Simulation summary

Task: estimate the PBEsol result for W2BiAuO8 [P-1] (remark: without LO-TO splitting).
Answer: highest zone-center phonon 893 cm-1

Q: What does r2SCAN give for PbGeSi4 [Imm2] (remark: without LO-TO splitting)?
A: The highest zone-center phonon is 458 cm-1.

Q: What does r2SCAN give for BiPb2Sr [P4/mmm] (+1.6% biaxial strain parallel to (110), zero out-of-plane strain) (remark: without LO-TO splitting)?
A: The highest zone-center phonon is 119 cm-1.

Q: What does r2SCAN+D3(BJ) give for TiAs2O6F2 [P-3m1] (remark: without LO-TO splitting)?
A: The highest zone-center phonon is 1034 cm-1.

Task: estimate the LDA result for Ca6SiGeO2 [Imm2] (2 GPa) (remark: without LO-TO splitting).
Answer: highest zone-center phonon 423 cm-1

Task: estimate the PBEsol result for HgCdMg2S2Se2 [Pmm2] (biaxially strained by +1.5% in the (010) plane) (remark: without LO-TO splitting).
Answer: highest zone-center phonon 321 cm-1

Q: What does MACE-MPA-0 (machine-learned potential) give for LaSc2NO2 [P-3m1] (remark: without LO-TO splitting)?
A: The highest zone-center phonon is 481 cm-1.

Task: estimate the PBEsol result for In2GaNaI6 [R-3] (remark: without LO-TO splitting).
Answer: highest zone-center phonon 151 cm-1

Experiment gives unstrained V2O5 (Pmmn) a highest zone-centre phonon of 992 cm⁻¹ (Raman spectroscopy).
Task: estimate the PBEsol result for B-vanadium pentoxide (shear strain of +3% between the [001] and [010] directions) (remark: without LO-TO splitting).
Answer: highest zone-center phonon 947 cm-1

Q: What does r2SCAN give for HfSnO4 [Cmmm] (at 6 GPa) (remark: without LO-TO splitting)?
A: The highest zone-center phonon is 817 cm-1.

Q: What does HSE06 give for NiCu3Ag2 [P-3m1] (remark: without LO-TO splitting)?
A: The highest zone-center phonon is 253 cm-1.

Task: estimate the PBEsol result for GaLiNa2I4 [I4/mmm] (remark: without LO-TO splitting).
Answer: highest zone-center phonon 200 cm-1

Q: What does PBEsol give for Ca2Mg3Pd [R-3m] (remark: without LO-TO splitting)?
A: The highest zone-center phonon is 307 cm-1.

Q: What does HSE06 give for LaFeGa5 [P4/mmm] (on the lattice of ScFeGa5) (remark: without LO-TO splitting)?
A: The highest zone-center phonon is 320 cm-1.

Task: estimate the HSE06 result for Ru2La2GeSi [P4mm] (6 GPa) (remark: without LO-TO splitting).
Answer: highest zone-center phonon 366 cm-1

Task: estimate the r2SCAN result for L12 trinickel aluminide (uniaxially strained by +1% along [001]) (remark: without LO-TO splitting).
Answer: highest zone-center phonon 345 cm-1

Q: What does SevenNet-0 (machine-learned potential) give for Ti2N [P63/mmc] (remark: without LO-TO splitting)?
A: The highest zone-center phonon is 472 cm-1.

Q: What does r2SCAN give for Sn3Se4 [C2/m] (remark: without LO-TO splitting)?
A: The highest zone-center phonon is 188 cm-1.

Q: What does r2SCAN give for GaInZn4O7 [P63/mmc] (biaxially strained by +1.2% in the (0001) plane) (remark: without LO-TO splitting)?
A: The highest zone-center phonon is 634 cm-1.

Q: What does LDA give for Sc2CuAsS2 [I-4m2] (remark: without LO-TO splitting)?
A: The highest zone-center phonon is 373 cm-1.

Q: What does MACE-MPA-0 (machine-learned potential) give for AlGa2InAs4 [P-42m] (remark: without LO-TO splitting)?
A: The highest zone-center phonon is 322 cm-1.

Q: What does PET-OMAD-S+D3(BJ) (machine-learned potential) give for GaInRb2H4 [Amm2] (remark: without LO-TO splitting)?
A: The highest zone-center phonon is 1597 cm-1.

Q: What does PBEsol give for Mg2Cd3Te5 [I-4m2] (remark: without LO-TO splitting)?
A: The highest zone-center phonon is 276 cm-1.

Q: What does PBEsol give for Li5NCl2 [R-3m] (remark: without LO-TO splitting)?
A: The highest zone-center phonon is 658 cm-1.